Calculated properties

ordered Ge₀.₇₅Si₀.₂₅ (P6₃mc, No. 186) / GFN1-xTB (tight binding) / softest optical mode frequency at q = 0 (negative if unstable) 44.59 1/cm
BaLu₂Ta (P6̄m2, No. 187) / PBE / D(E) averaged from about 0.2 eV below to about 0.2 eV above EF 1.270 states/eV per atom / average vF 2.708 10⁵ m/s
ordered PTe₀.₅Se₀.₅ (R3̄m, No. 166) / PBEsol / volume per atom 20.3 Å³ per atom
ordered W₀.₇₅Mo₀.₂₅Se₂ (Pmm2, No. 25), +2.4% [010] uniaxial strain / PBE+D3(BJ) / a-axis length 3.275 Å / b 13.08 Å / c-axis length 5.674 Å / crystallographic density Dx 8.739 g/cm³ / mean nearest-neighbor separation 2.533 Å / smallest first-neighbour distance of tungsten 2.530 Å
Ga₂AlP₃ (Imm2, No. 44), +4.5% [001]/[100] shear strain / PBE / elastic strain energy 8.283 meV/atom / stress in shear 2.822 GPa
T2-V₅B₂Si, under biaxial strain of -2% in the (001) plane / WC / D(E) averaged from about 0.4 eV below to about 0.4 eV above EF 0.461 states/eV per atom
WReS₄ (P6̄m2, No. 187) / r2SCAN+D3(BJ) / E_f -0.70 eV/atom
MnSnO3 (R3c), at 2.5 GPa / rigid-ion Morse (force field) / volume per atom 11.6 Å³ per atom; vs measured: MnSnO3 (R-3) at ambient pressure: volume 12.02 Å³/atom (diffraction)
Y₂CdS₄ thiospinel / r2SCAN / volume per atom 25.4 Å³ per atom
ScB₇P₈ (Imm2, No. 44) / MACE-MPA-0 (machine-learned potential) (remark: doubtful: it includes the strain energy of another functional's geometry) / E_f 0.20 eV/atom
ordered CoNiGe₀.₅Si₁.₅ (Pm, No. 6) / PBE (remark: doubtful: it includes the strain energy of another functional's geometry) / E_f -0.44 eV/atom
InAlO₃ (Cm, No. 8), under biaxial strain of -0.8% in the (010) plane / PBEsol / a-axis length 11.94 Å / b 3.150 Å / c-axis length 5.868 Å / crystallographic density Dx 5.744 g/cm³ / mean nearest-neighbor separation 1.891 Å / smallest first-neighbour distance of aluminum 1.762 Å